Ni3 Pd1 Si2 Sn2 (Pm) was studied in PET-OMAD-S (machine-learned potential), where its volume equals 15.0 Å³/atom.
zinc-blende TaC was studied in DFT-PBE, where its volume equals 14.1 Å³/atom. In the lab, TaC (Fm-3m) shows a volume of 11.04 Å³/atom (diffraction).
chalcopyrite MgSiAs<sub>2</sub> (I-42d) was studied in DFT-PBE, where its volume equals 24.1 Å³/atom.
Si was studied in DFT-PBEsol, where its volume equals 20.1 Å³/atom. As measured, Si (Fd-3m) has a volume of 20.02 Å³/atom (298 K, diffraction).